Calculated properties

Task: estimate the PET-OMAD-S (machine-learned potential) result for Al4SiC4 (P63mc) (-1.5% biaxial strain in the (0001) plane) (remark: without LO-TO splitting).
Answer: top zone-centre optical mode 862 cm-1

Task: estimate the r2SCAN0 result for In3Ga3Sb4As2 (P3m1).
Answer: computed band gap 0.5 eV

Q: What does DFT-PBEsol give for LaZr2N3 (I4/mmm)?
A: The bulk modulus K is 197 GPa.

Task: estimate the DFT-PBEsol result for Ta3NbRh4In2 (Amm2) (+0.8% biaxial strain in the (010) plane).
Answer: atomic volume 17 Å³ per atom

Q: What does DFT (r2SCAN) give for SnGe2C2 (Imm2)?
A: The atomic volume is 16 Å³ per atom.

Task: estimate the MACE-MPA-0 (machine-learned potential) result for Ag2HgSiO4 (Pmn21).
Answer: atomic volume 15 Å³ per atom

Q: What does optB88-vdW give for LiPtGa (P63/mmc)?
A: The atomic volume is 15 Å³ per atom.

Task: estimate the DFT-PBEsol result for Ga2Al4N3P3 (Cm).
Answer: atomic volume 15 Å³ per atom

Q: What does WC give for wurtzite CdSe (-2.25% uniaxial strain along [11-20])?
A: The atomic volume is 29 Å³ per atom.
In the lab, unstrained CdSe (P63mc) shows a volume of 28.05 Å³/atom (diffraction).

Q: What does DFT-PBEsol give for Pt2CuIn (I4/mmm)?
A: The atomic volume is 15 Å³ per atom.

Task: estimate the rev-vdW-DF2 result for TaIrSi (F-43m).
Answer: average electron effective mass 0.26 m_0

Task: estimate the BEEF-vdW result for NiNb (P21/m).
Answer: mean density of states in a window of roughly ±0.2 eV centred on EF 1.148 states/eV per atom and ⟨vF⟩ 2.878 10⁵ m/s

Q: What does DFT (r2SCAN) give for anhydrite (CaSO4) (Cmcm)?
A: The unit-cell edge length a is 7.006 Å, the b-axis lattice constant is 6.204 Å, the c-axis lattice parameter is 7.011 Å, the ρ is 2.967 g cm⁻³ and the avg. NN distance rNN is 1.624 Å.
In the lab, CaSO4 (Cmcm) shows a = 6.993, b = 6.241, c = 7.001 Å (diffraction, on the paper's own axes) and a density of 2.98 g/cm³ (anhydrite, specific gravity).

Q: What does optPBE-vdW give for Na2Pd3O4 (Immm) (+2% uniaxial strain along [001])?
A: The computed band gap is 0.3 eV.

Q: What does SevenNet-l3i5+D3(BJ) (machine-learned potential) give for Ga4NAs2Sb (I-4)?
A: The atomic volume is 20 Å³ per atom.

Q: What does mBEEF give for La2FeZnO6 (R-3)?
A: The total magnetic moment per atom is 0.2 Bohr magnetons per atom.

Q: What does hybrid DFT (HSE06) give for Ni2AuCd (P4/mmm) (+1% uniaxial strain along [100])?
A: The lowest optical phonon frequency at Γ (imaginary shown as negative) is 71.55 cm-1.

Task: estimate the DFT-PBEsol result for RuAuO3 (Pmmm).
Answer: computed band gap 0.0 eV

Q: What does PET-OMat-S (machine-learned potential) give for Ti7Mo (P4/mmm) (remark: doubtful: the cell is unstable against strain in DFT)?
A: The elastic tensor component C11 is 145.9 GPa, the elastic tensor component C12 is 78.49 GPa, the elastic tensor component C13 is 101.5 GPa, the elastic tensor component C33 is 118.1 GPa and the elastic tensor component C44 is -1.40 GPa.

Q: What does MACE-MPA-0 (machine-learned potential) give for BaAgZn2 (Fm-3m)?
A: The atomic volume is 26 Å³ per atom.

Q: What does DFT-PBEsol give for KNaMgSiS4 (I222) (remark: doubtful: the cell is unstable against strain in DFT)?
A: The modulus of rigidity (Hill average) is 11.81 GPa, the E_VRH is 31.51 GPa, the Voigt-Reuss-Hill Poisson ratio ν_VRH is 0.334, the longitudinal sound velocity vl (polycrystalline) is 4.479 km s⁻¹, the isotropic aggregate VS is 2.237 km s⁻¹ and the θD from elastic constants is 269.4 K.

Q: What does PBEsol+SOC give for Hf2TaS2Se4 (P3m1)?
A: The mean density of states in a window of roughly ±0.2 eV centred on EF is 0.317 states/eV per atom.

Q: What does DFT (r2SCAN) give for Al2BiSbO8 (Immm)?
A: The unit-cell edge length a is 6.183 Å, the b-axis lattice constant is 6.374 Å, the c-axis lattice parameter is 6.492 Å, the ρ is 6.656 g cm⁻³ and the avg. NN distance rNN is 1.937 Å.

Task: estimate the DFT-PBEsol result for Pb2MgSSe2 (Imm2) (+1.5% uniaxial strain along [100]) (remark: doubtful).
Answer: mean high-frequency relative permittivity 13.72 and polarization-averaged long-wavelength refractive index 3.704